DFT results

AlAs2Ga (Cm)
functional: AM05
computed band gap: 1.19 eV

N8Si5Sn (Pm)
functional: DFT-LDA
computed band gap: 3.03 eV

GaInS3 (R3c)
functional: PBEsol+D3(BJ)
computed band gap: 0.25 eV
experiment: GaInS3 (P61): band gap 2.73 eV (imaging spectroscopic ellipsometry)

GeO6Ti2 (C222)
functional: HSE06 hybrid DFT
computed band gap: 5.39 eV

Al2F9Ga (P-3m1)
functional: HSE06@PBE
computed band gap: 8.63 eV

3R-molybdenum disulfide (R3m)
functional: HSE06 hybrid DFT
computed band gap: 1.33 eV

hexagonal La2O3 (P-3m1)
functional: GGA-PBEsol
computed band gap: 3.77 eV
experiment: band gap 5.5 eV (optical edge)

I6PbSn (R3)
functional: PBE+D3(BJ)
computed band gap: 0.63 eV